r²SCAN+rVV10 gives tetragonal ZnBeO2 [I-42d] a volume of 9 Å³ per atom.
r²SCAN+rVV10 predicts that monoclinic TbSb3Te6 [P21/m] (remark: 4f moments left out) has a net magnetic moment μ of 0.0 μB/atom.
r2SCAN gives La3Pd6Ga2 [Im-3m] a compression modulus of 78 GPa.
r²SCAN+rVV10 gives SrZnBi2 [I4/mmm] a net magnetic moment μ of 0.0 μB/atom.
r2SCAN gives the (001) surface of Pr2CoGa4Si2 [I4/mmm] (no spin) a surface energy per unit area of 0.8 J/m2.
r²SCAN+U predicts that rutile CoF2 has a volume of 12 Å³ per atom. In the lab, CoF2 (P42/mnm) shows a volume of 11.69 Å³/atom (diffraction).
r2SCAN predicts that LiY27B53 [P-6m2] has a formation enthalpy of -0.6 eV/atom.
r2SCAN gives the (103) surface of Y2AgCd [P4/mmm] a surface energy per unit area of 1.2 J/m2.
r2SCAN predicts that cubic CaAu5 [F-43m] has a formation enthalpy of -0.4 eV/atom.
r2SCAN gives monoclinic ZrCr5P3 [P21/m] a density of 6.08 g cm⁻³, a decomposition energy ΔEd (compound minus competing phases) of 9 meV atom⁻¹, an E_coh of 4.31 eV/atom and an electronic density of states at the Fermi level N(EF) of 0.64 per eV per atom.
r2SCAN predicts that tetragonal Sc2Zn2In [P4/mbm] has a density of 5.78 g cm⁻³, a decomposition energy ΔEd (compound minus competing phases) of 9 meV atom⁻¹, an E_coh of 3.14 eV/atom and an electronic density of states at the Fermi level N(EF) of 0.55 per eV per atom.
the study of doping limits (r²SCAN+rVV10, against HSE06's band edges) gives tetragonal MgCdZn2Te4 [I-42m] an EC − EF at the n-type doping limit of 0.25 eV and a p-type doping limit relative to the valence band maximum of -0.16 eV.